antifluorite Rb$_{2}$S, P = 2 GPa; r²SCAN; volume: 35.5 Å³ per atom [measured: Rb2S (Fm-3m) at ambient pressure: volume = 37.31 Å³/atom (diffraction)]